Simulation summary

| Compound | Symmetry | Case | Theory | Remark | Work function [eV] | experiment |
|---|---|---|---|---|---|---|
| Ni3PdGeSi | P3m1, No. 156 | (11-20) facet, t_film = 4.0 Å | r2SCAN+rVV10 | - | 4.94 | - |
| Ga6PdPtBa2 | R-3m, No. 166 | (11-20) facet, t_film = 13.1 Å | DFT-HSE06 | - | 3.62 | - |
| InHf4MgN2 | P-6m2, No. 187 | (11-20) facet, t_film = 6.4 Å | DFT-r2SCAN | - | 3.31 | - |
| CrHfS2Te2 | P2/m, No. 10 | sheet, 1-layer-thick film | DFT-HSE06 | doubtful: this k-mesh is coarse for a metal | 5.74 | - |
| Nb2CSi | P63/mmc | (11-20) surface, 6.4 Å film | rev-vdW-DF2 | - | 4.22 | - |
| AlHf4C2Te | P-6m2, No. 187 | (11-20) facet, t_film = 5.0 Å | DFT-PBEsol | - | 3.81 | - |
| Sc5As4Se | Immm, No. 71 | (010) facet, t_film = 5.4 Å | rev-vdW-DF2 | - | 3.93 | - |
| PdPt2Sr6 | P-31m, No. 162 | (11-20) facet, t_film = 11.0 Å | DFT-r2SCAN | - | 2.52 | - |
| Sr2Ni2As2N | C2/m | (010) surface, 4.0 Å film | DFT-PBEsol | - | 2.72 | - |
| ZrNb4Mn5 | P4/mmm | (101) surface, 9.0 Å film | DFT-HSE06 | - | 3.78 | - |
| Al5Ni2PtCo2 | - | (101) film, slab thickness of about 8 Å, surface indexed in the ordered cell | DFT-HSE06 | doubtful | 4.13 | - |
| CsCl-type UAs | - | (110) facet, t_film = 9.8 Å | DFT-PBEsol | - | 3.57 | - |
| SnNi8As2 | P-1, No. 2 | (100) facet, t_film = 12.3 Å | DFT-HSE06 | - | 4.83 | - |
| WV2Si6 | C222, No. 21 | (001) facet, t_film = 12.7 Å | r2SCAN+rVV10 | - | 4.17 | - |
| PtNi2 | - | (010) film, about 11 Å thick, with Fe for the outermost Ni | DFT (LDA) | - | 5.27 | - |
| IrY3O | Cmcm, No. 63 | (100) facet, t_film = 7.3 Å | DFT-PBEsol | - | 3.14 | - |
| NiLaAs2 | P4/nmm, No. 129 | (100) facet, t_film = 9.9 Å | HSE12 | - | 3.89 | - |
| Mg2Rh2Si | P4/mbm | (100) surface, 12.1 Å film | DFT (LDA) | - | 4.04 | - |
| Cr6Ta7 | - | (10-11) film, ~8 Å thick | vdW-DF-cx | - | 4.28 | - |
| Zn2AuPd6 | - | (010) film, ~11 Å thick ({001} of the parent tetragonal lattice), outermost Pd replaced by Pt | DFT-HSE06 | - | 5.62 | - |
| In2Ti3Se6 | C2/m, No. 12 | (010) facet, t_film = 5.3 Å | GAM | - | 4.40 | - |
| CoNbB2 | Pnma, No. 62 | (010) facet, t_film = 7.9 Å | DFT (LDA) | - | 4.59 | - |
| RuMo2TiN4 | P-3m1, No. 164 | (11-20) facet, t_film = 4.3 Å | DFT-r2SCAN | - | 3.89 | - |
| orthorhombic IrSi | - | (010) facet, t_film = 4.9 Å | DFT-HSE06 | doubtful | 5.10 | IrSi (Pnma): work function = 5.08 eV (photoemission in UHV) |
| Rh2ScSi | I4/mmm, No. 139 | (100) facet, t_film = 8.2 Å | optB88-vdW | - | 4.16 | - |
| VHf2C3 | I4/mmm, No. 139 | (001) facet, t_film = 13.3 Å | HSE12s | - | 3.40 | - |
| ZnPtRhSc | F-43m, No. 216 | (110) facet, t_film = 8.8 Å | vdW-DF2 | - | 4.52 | - |
| Sc5PSe4 | I4/m, No. 87 | (100) facet, t_film = 12.8 Å | HSE03 | - | 2.85 | - |
| Pt2Ta | I4/mmm, No. 139 | (001) facet, t_film = 12.6 Å | r2SCAN+SOC | - | 5.38 | - |
| AlScGe | - | (100) film, ca. 8 Å thick, in the ordered crystal's own setting, outermost Al sites occupied by Ga | SCAN+rVV10 | - | 3.29 | - |
| SnGaCu | R-3m, No. 166 | (10-11) facet, t_film = 11.0 Å | DFT-PBEsol | - | 4.36 | - |
| Al2Au2Sr | I4/mmm, No. 139 | (100) facet, t_film = 6.5 Å | v2-sregTM | - | 3.61 | - |